Sr₂TiN₂Br₂ (space group I4/mmm), -0.8% uniaxial strain along [001] / DFT-PBEsol / volume 19 Å³/atom
SnZnO₂ (space group Pm), at 4 GPa / PBE+D3(BJ) / volume 14 Å³/atom
Ta₂NbVO₁₀ (space group Pm), -1.5% uniaxial strain along [001] / SevenNet-l3i5 (machine-learned potential) / volume 14 Å³/atom
rhombohedral LaFeO₃ (space group R3̄c) / PBE+U / volume 12 Å³/atom; vs experiment: LaFeO3 (Pnma): volume = 12.10 Å³/atom (50 K, diffraction)
L12 PtNi3 (space group Pm-3m) / MEAM (force field) / volume 12 Å³/atom
zincblende ZnS (space group F4̄3m), +1% biaxial strain in the (001) plane / PET-OMAD-S (machine-learned potential) / volume 19 Å³/atom; vs experiment: unstrained ZnS (F-43m): volume = 19.84 Å³/atom (diffraction)
Pt (space group Fm-3m) / rSCAN / volume 15 Å³/atom; vs experiment: volume = 15.09 Å³/atom (diffraction)
ReMoO₆ (space group P4/mmm), at 2.5 GPa / DFT-PBEsol / volume 13 Å³/atom